Simulation summary

* WRh₄ (#139): r²SCAN density of states N(E) averaged over approximately EF ± 0.2 eV 1.041 states/eV per atom
* BaCo2F6 (P-31m), +2.4% uniaxial strain along [11-20], other dimensions held: AM05+U magnetic moment 0.7 μB per atom
* AlB2PAs2 (Imm2), at 15 GPa: r²SCAN lattice parameter along the a axis 3.386 angstrom, b-axis lattice constant 10.21 angstrom, cell parameter along the c axis 4.940 angstrom, mass density 4.461 g/cm^3, average nearest-neighbor distance ⟨dNN⟩ 2.010 angstrom, minimum first-shell distance around P 1.919 angstrom
* PtPdSe₄ (#12): rVV10 density of states N(E) averaged over approximately EF ± 0.2 eV 0.373 states/eV per atom
* WRuNi₂ (#139): SOGGA density of states N(E) averaged over approximately EF ± 0.2 eV 1.070 states/eV per atom, average vF 2.478 10⁵ m/s
* CoFeSb (#129): r2SCAN+rVV10 density of states N(E) averaged over approximately EF ± 0.2 eV 0.338 states/eV per atom, spin polarisation near the Fermi level -7.54 %, maximum atom-resolved spin moment 2.922 Bohr magnetons
* Cs₂K₂ZnP₂ (#166): TPSS calculated min. direct gap 1.407 eV
* Y2Ir6B (Fm-3m): SevenNet-l3i5 (machine-learned potential) lowest optical phonon frequency at Γ (imaginary shown as negative) 94.99 1/cm
* AlB₂As₂Sb (#156): HSE cell volume per atom 18 Å³ per atom
* Zr₃Se₄Te₂ (#156): optB88-vdW density of states N(E) averaged over approximately EF ± 0.2 eV 0.229 states/eV per atom
* ZrGe₂N₄ (#160): GGA-PBEsol cell volume per atom 11 Å³ per atom
* Nb₂AuC (#166), +1% (10-10) biaxial strain: MACE-MPA-0 (machine-learned potential) (remark: without LO-TO splitting) highest Γ-point phonon frequency 455 1/cm
* half-Heusler ZrPdSn, +2% (111) biaxial strain: r²SCAN cell volume per atom 22 Å³ per atom [experiment: unstrained ZrPdSn (F-43m): volume 21.05 Å³/atom (diffraction)]
* Cs₂BiF₆ (#164): LDA formation energy per atom -2.7 eV/atom
* CsCuCdSe₂ (#67): GGA-PBEsol reciprocal of the direction-averaged inverse hole effective mass 0.992 m₀, G_Hill 9.36 GPa, Young's modulus E in the Hill approximation 24.36 GPa, Poisson's ratio (Hill) 0.301, isotropic aggregate VP 2.459 km/s
* Au₂CuZn₄ (#166): rev-vdW-DF2 (remark: doubtful: it includes the strain energy of another functional's geometry) formation energy per atom -0.1 eV/atom
* La₂AuO₂ (#139), lattice parameters set to Y₂AuO₂ values: r²SCAN product of resistivity and electron mean free path along the c direction 636.8 10⁻¹⁶ Ω m²
* BrF5 (Cmc21), at 4.5 GPa: PBEsol+D3(BJ) lowest optical phonon frequency at Γ (imaginary shown as negative) -80.84 1/cm
* BaSr₂Al₃Sn₃H₃ (#146): rSCAN (remark: doubtful: it includes the strain energy of another functional's geometry) formation energy per atom -0.6 eV/atom
* Cs₃RbAu₂P₂ (#6): r2SCAN+SOC CBM effective mass 0.42 m₀
* La₂RuP (#38): PET-OMAD-S (machine-learned potential) (remark: doubtful: it relaxed to a cell whose proportions differ from the given one's by over 8%) formation energy per atom -0.9 eV/atom
* Mg₅Ni (#123): r²SCAN density of states N(E) averaged over approximately EF ± 0.2 eV 0.397 states/eV per atom, Drude plasma energy ħω_p averaged over directions 6.439 eV, unscreened plasma energy in the basal plane 6.418 eV, intraband plasma energy for polarisation parallel to the c axis 6.481 eV, mean ρ0 × λ over crystal directions 11.10 10⁻¹⁶ Ω m², ρλ figure of merit for basal-plane transport 10.75 10⁻¹⁶ Ω m²
* Ti₂NbRhAl₄ (#47): SevenNet-0 (machine-learned potential) lowest optical phonon frequency at Γ (imaginary shown as negative) 59.99 1/cm
* InAl₂BAs₄ (#156): MACE-MPA-0 (machine-learned potential) (remark: without LO-TO splitting) highest Γ-point phonon frequency 432 1/cm
* ZrMo₃C₂N₂ (#47): GGA-PBEsol formation energy per atom -0.5 eV/atom
* CsOsF₆ (#166), [1-100], [11-20] shear strain component = +1.2%: GGA-PBEsol maximum atom-resolved spin moment 1.587 Bohr magnetons, strain energy per atom 0.061 meV atom⁻¹, τ_shear 0.086 GPa
* orthorhombic PdSi, -1% (001) biaxial strain: GGA-PBEsol density of states N(E) averaged over approximately EF ± 0.2 eV 0.275 states/eV per atom, strain energy per atom 2.098 meV atom⁻¹, half-trace of the in-plane stress tensor (compression negative) -2.320 GPa
* LaY₂Cd (#123): HSE calculated energy band gap 0.0 eV
* TaNbAg (P4/nmm): GGA-PBEsol ρ(300 K) 20 μΩ cm
* Ni2GeO4 (Fd-3m): r2SCAN+rVV10 formation energy per atom -1.6 eV/atom
* P4Se3 (R-3m): r²SCAN density of states N(E) averaged over approximately EF ± 0.2 eV 0.090 states/eV per atom
* TiRuCoP2 (I-4m2): PET-OMat-S (machine-learned potential) formation energy per atom -0.7 eV/atom